| Crystal | Symmetry | System | Theory | Result | expt. |
|---|---|---|---|---|---|
| CeOSe | No. 216 | at the lattice parameters of CeOS | PBE | mean NN distance 2.646 Å; mean distance between the selenium site and the 4 closest atoms 2.646 Å | - |
| RuBaN$_2$ | No. 160 | - | rev-vdW-DF2 | volume per atom 17 Å^3/atom | - |
| hexagonal LiO | No. 194 | [11$\bar{2}$0] axis strained uniaxially by +0.5% | GW (G₀W₀@PBE) | calculated band gap 5.3 eV | unstrained LiO (P63/mmc): optical gap = 3.0 eV (powder, 295 K, UV/Vis diffuse reflectance) |
| ordered CuCoAs$_{0.5}$Sb$_{0.5}$ | No. 99 | - | PBE | volume per atom 15 Å^3/atom | - |